wurtzite ZnTe / DFT (LDA) / calculated band gap: 0.88 eV; vs experimental value: ZnTe (P63mc): band gap = 2.3 eV (nanostructure, micro-photoluminescence of single nanowires at room temperature)
ZrIr2 in Fd-3m / DFT-PBEsol / calculated band gap: 0.00 eV; vs experimental value: band gap = 0 eV (Laves, a metal, no gap)
SrBaHfSnO6 in P4/mmm, #123, (2+2) SL / DFT (LDA) / calculated band gap: 2.29 eV
CsSnICl2 in P4/mmm / RPBE / calculated band gap: 0.48 eV
BaSrHfZrO6 in P4/mmm, #123, (2+2) SL / HSE06@PBE / calculated band gap: 5.24 eV
GaBP2O8 in P-4, #81, (1+1) SL / DFT-PBE / calculated band gap: 5.55 eV
SiGeS4 in Pccm, #49, (1+1) SL / HSE06@PBE / calculated band gap: 3.26 eV
Ru2ZnSn in P4/mmm, #123 / DFT-r2SCAN / calculated band gap: 0.00 eV
tetragonal WO3 in P4/nmm, #129 / DFT (LDA) / calculated band gap: 0.25 eV; vs experimental value: WO3 (P21/c): band gap = 2.7 eV
ZrS2, nanosheet, two stacked monolayers, same orientation, sulfur above deeper-lying sulfur / LDA (VWN) / calculated band gap: 0.88 eV
WS2, nanosheet, 2L, θ = 180°, S atop S / DFT-HSE06 / calculated band gap: 2.12 eV
CdCl2, nanosheet / PBE+D3(BJ) / calculated band gap: 3.95 eV
half-Heusler HfPdSn / DFT (LDA) / calculated band gap: 0.43 eV
In2GaN3 in P3m1 / B3LYP / calculated band gap: 1.39 eV
CoBr2, nanosheet, bilayer, parallel stacking, Br over Br / vdW-DF2 / calculated band gap: 0.52 eV
BiSbS3, sheet, two layers, turned 180°, S over S / DFT (LDA) / calculated band gap: 0.65 eV
Al2SbBi in P-4m2, #115 / PBE0 (remark: doubtful: the k-mesh, or the interpolation on it, may be too coarse) / calculated band gap: 1.90 eV
SbNbC2, nanosheet, 2L, θ = 180°, Sb atop Sb / SCAN / calculated band gap: 0.18 eV
IrO2, nanosheet / r2SCAN+rVV10 / calculated band gap: 0.00 eV
WVO4 in Pnc2, #30 / HSEsol / calculated band gap: 0.00 eV
CdHgZn2Te4 in P3m1, #156, (2+2) SL / DFT-PBEsol / calculated band gap: 0.22 eV
Ga2AlInSb4 in Pmm2, #25, (1+1) SL / LAK / calculated band gap: 0.32 eV
NiIr in Pmmn, #59, (2+2) SL / DFT-PBE / calculated band gap: 0.00 eV
Li2ZnO2 in P-3m1, #164 / DFT (LDA) / calculated band gap: 3.11 eV
BaPtAl in P-6m2, #187 / DFT-PBEsol / calculated band gap: 0.00 eV
Pt3SnPbTeS in R3m, #160, (1+1) SL / RPBE / calculated band gap: 0.00 eV
Be4CuMg in F-43m, #216 / PW91 / calculated band gap: 0.00 eV
MoReS2Se2 in Cm / DFT (LDA) / calculated band gap: 0.00 eV
Rb2Li2SeS in P21/m, #11, (4+4) SL / HSE06@PBE / calculated band gap: 3.41 eV
Sc2AlGaN4 in P4/mmm, #123, (3+3) SL / DFT-PBE / calculated band gap: 0.00 eV
Mo2TeSSe2 in R3m, #160, (1+1) SL / GW (G₀W₀@PBE) / calculated band gap: 0.78 eV
MoTe2, nanosheet, bilayer, parallel stacking, Te over Te / HSE06@PBE (remark: doubtful: the step to a band edge, which was taken from another method's bands, may not hold here) / calculated band gap: 1.51 eV